First-principles data

compound & symmetry & case & method & remark & calculated widest DOS gap near the Fermi level EF [eV] & calculated occupied-unoccupied gap [eV] & experimental value \\
\hline
CdHgTe₂ (cadmium mercury telluride) & R3m & Li_Hg, 1 in 7 & LDA & - & 0.350 & 0.000 & - \\
NiBi2TiS6 & R3 & - & PBE+U & not the ground state & 0.612 & 0.612 & - \\
InGa₃Se₃S & P3m1 & - & r²SCANh+D4 & - & 1.478 & 1.478 & - \\
TiSiO4 & P321 & - & PBE0 & - & 6.127 & 6.127 & - \\
MgZn4O5 & R3m & - & rSCAN & - & 1.378 & 1.378 & Mg0.2Zn0.8O (wurtzite, P63mc): band gap 3.58 eV (film, 300 K, UV-Vis transmittance and reflectance) \\
YInGa₂N₄ (yttrium indium gallium nitride) & I4̄ & - & LAK & - & 2.019 & 2.019 & - \\
In₂GaAlO₆ (indium gallium aluminum oxide) & P6̄m2 & neutral Ga_In, 30-atom cell & GGA-PBE & - & 1.539 & 1.539 & - \\
Zr3SiO8 & Cmmm & neutral O vacancy (next to 3 Zr), 24-atom cell & HSE06@PBE & - & 2.190 & 1.088 & - \\